V4Al23 (P63/mmc): calculated and measured properties

Lattice constant a. Calculations give 7.623 Å with r2SCAN. In the lab it is 7.693 Å.

Lattice constant c. Calculations give 16.91 Å with r2SCAN. Experiment gives 17.04 Å (V4Al23 type).

Density. Calculations give 3.22 g/cm³ with r2SCAN. In the lab it is 3.134 g/cm³ (X-ray).